Calculated properties

La3Sn2Ga in P-3m1 was studied in mBEEF, where its volume equals 29.6 Å³ per atom. orthorhombic ordered InP0.75Sb0.25 in Pmm2 was studied in PBEsol, where its highest zone-centre vibration of the computed cell equals 317.9 cm⁻¹. Within r2SCAN, CaMgSc4In6 in C2/m is found to have a formation energy of -0.43 eV per atom. cubic NiZnScY in F-43m was studied in SevenNet-l3i5 (machine-learned potential), where its shear modulus (Hill average) equals 20.26 GPa, its Young's modulus (Hill average) equals 55.88 GPa, its elastic constant C11 equals 107.1 GPa, its elastic constant C12 equals 61.61 GPa, its elastic constant C44 equals 18.75 GPa and its Poisson's ratio (Hill average) equals 0.379. Within LDA, Ag2TeI6 in R-3 is found to have a lowest optical phonon at the zone centre (negative if imaginary) of 27.71 cm⁻¹. Within PBEsol, cubic SnSrCs2Cl6 in Fm-3m is found to have a hole mass (harmonic mean over directions) of 0.728 m_e. trigonal Nb2HfS6 in P-31m was studied in r2SCAN (remark: doubtful: it includes the strain energy of another functional's geometry), where its formation energy equals -1.32 eV per atom. Within GAM, α-YSF in P4/nmm is found to have a volume of 16.7 Å³ per atom. In experiments on YSF (P63/mmc), the volume is 19.75 Å³/atom (diffraction). Within PBEsol, Sr2Mg2Zn2Si3Ge in C2 (remark: without LO-TO splitting) is found to have a highest zone-center phonon frequency of 387 cm⁻¹. trigonal CuLaS2 in P3m1 (1 GPa) was studied in r2SCAN+D3(BJ), where its lowest optical phonon at the zone centre (negative if imaginary) equals 67.70 cm⁻¹, its mean electronic relative permittivity equals 7.755, its long-wavelength refractive index (mean over directions) equals 2.785 and its birefringence (extraordinary less ordinary index) equals -0.001. rhombohedral GaRuSr2 in R3m (3 GPa) was studied in HSE06, where its computed band gap equals 0.00 eV. orthorhombic GeTiO4 in Cmmm (in the unit cell of GeSiO4) was studied in HSE06, where its computed smallest direct gap equals 3.253 eV.